At the PBEsol level, Y3ScS4 (yttrium scandium sulfide) (Pm-3m) shows an atomic volume of 19.6 Å3/atom. According to HSE06, Ni2Si (dinickel silicide) (Pnma) (-0.75% biaxial strain in the (100) plane) has an atomic volume of 10.6 Å3/atom. Measurements on unstrained Ni2Si (Pnma) find a volume of 10.92 Å³/atom (diffraction). According to r2SCAN, Sr4PSbICl (P-1) (P2/m order) has an atomic volume of 35.8 Å3/atom. At the MACE-MPA-0 (machine-learned potential) level, Pd3IrTe6 (palladium iridium telluride) (Cm) shows an atomic volume of 24.9 Å3/atom. According to PBEsol, CrPd12Sn3 intermetallic (P4/mmm) has an atomic volume of 15.3 Å3/atom. According to BEEF-vdW, VW2Se6 (vanadium tungsten selenide) (P-31m) has an atomic volume of 22.4 Å3/atom. According to r2SCAN, LaAlS3 (lanthanum aluminum sulfide) (R-3c) has an atomic volume of 20.5 Å3/atom. According to PBEsol, Rb2N2F (C2/m) has an atomic volume of 21.1 Å3/atom.